DFT results

2H-WSe2 [P63/mmc]
functional: PBE+D3(BJ)
lowest optical phonon at the zone centre (negative if imaginary): 26.39 cm⁻¹

hexagonal CaIn₂ [P6₃/mmc, #194], biaxial ε_∥ = -2.4%, (0001) plane
functional: r²SCAN
strain normal to the (0001) plane: 1.215 %

orthorhombic Ti₂VC₃ [Immm, #71], biaxial ε_∥ = -0.5%, (100) plane
functional: PBEsol
density of states within about 0.2 eV of the Fermi level: 0.330 states/eV per atom
energy relative to the unstrained cell: 1.000 meV/atom
mean in-plane stress, positive in tension: -3.184 GPa

Al2PAs [R3m]
functional: r2SCAN0
calculated band gap: 2.94 eV

tetragonal LiOH [P4/nmm, #129], uniaxial strain ∥ [110]: -1.6%
functional: GW (G₀W₀@PBE)
calculated band gap: 7.47 eV

hexagonal SiP₂O₇ [P6₃/m, #176], ε_biax = +2% in the (0001) plane, all other strains zero
functional: PBEsol
calculated smallest direct gap: 5.741 eV

Pb3ZrSn2O9 [Cmm2], on the lattice of Pb3ZrTi2O9
functional: PBE
mean distance to the nearest neighbour: 2.094 Å
mean distance from the Sn site to its first shell of neighbours: 1.977 Å

monoclinic In₂GaAs₃ [Cm, #8], Cm configuration
functional: PET-OMat-S (machine-learned potential)
formation energy: -0.25 eV/atom

trigonal Cd₃HgSe₃Te [P3m1, #156]
functional: PET-OMAD-S (machine-learned potential)
elastic constant C44: 11.63 GPa
Poisson's ratio (Hill average): 0.369
longitudinal speed of sound in a polycrystal: 3.232 km/s
transverse speed of sound in a polycrystal: 1.473 km/s
elastic Debye temperature: 159.5 K

orthorhombic ZrMoN₂ [Pmm2, #25]
functional: LDA
remark: doubtful: it includes the strain energy of another functional's geometry
formation energy: -1.61 eV/atom

trigonal TiSn₃S₈ [P3̄m1, #164]
functional: PBE+D3(BJ)
formation energy: -0.72 eV/atom

Hf6C5N [C2/m]
functional: LDA
calculated band gap: 0.00 eV

chalcopyrite LiInTe₂
functional: PET-OMat-S (machine-learned potential)
bulk modulus: 23 GPa

hexagonal Cd₃Al₂Sn₃C₂ [P6̄m2, #187], at a pressure of 3 GPa
functional: r²SCAN
volume: 20.6 Å³/atom

InGaAlP3 [Imm2]
functional: PBE+D3(BJ)
hole mass (harmonic mean over directions): 0.228 m_e

hexagonal HgTe [P6₃/mmc, #194]
functional: r2SCAN+rVV10
formation energy: 0.00 eV/atom
experiment: HgTe (F-43m): formation enthalpy = -33.9 kJ/mol, or -0.176 eV/atom (298 K)

8H-ZnS, at a pressure of 6 GPa
functional: Stillinger-Weber (force field)
volume: 18.8 Å³/atom
experiment: ZnS (8-layer polytype, P63mc) at ambient pressure: volume = 19.71 Å³/atom (diffraction)

B2 ScAg [Pm-3m]
functional: SCAN
elastic constant C44: 52.53 GPa
Poisson's ratio (Hill average): 0.318
longitudinal speed of sound in a polycrystal: 4.661 km/s
transverse speed of sound in a polycrystal: 2.408 km/s
elastic Debye temperature: 298.0 K

TaNi3 [Pmmn], -1.2% uniaxial strain along [001]
functional: EAM (force field)
volume: 11.9 Å³/atom
experiment: unstrained TaNi3 (Pmmn): volume = 12.22 Å³/atom (diffraction)

tetragonal FeCoNiAl [P4mm, #99], strained +4.5% in shear between [100] and [001]
functional: PBEsol
magnetic moment: 1.09 μB/atom

tetragonal Sc₃GaN₄ [P4/mmm, #123]
functional: HSE06
calculated band gap: 1.23 eV

hexagonal GdCo₆Si₆ [P6/mmm, #191]
functional: PBE+U
largest spin moment on one atom: 6.910 μB

B1 AgCl
functional: LDA
remark: without LO-TO splitting
highest zone-center phonon: 132 cm-1
experiment: highest zone-centre phonon = 105 cm⁻¹ (290 K, far-infrared reflection)

tetragonal MgHgSe₂ [P4̄m2, #115]
functional: PBE
volume: 29.3 Å³/atom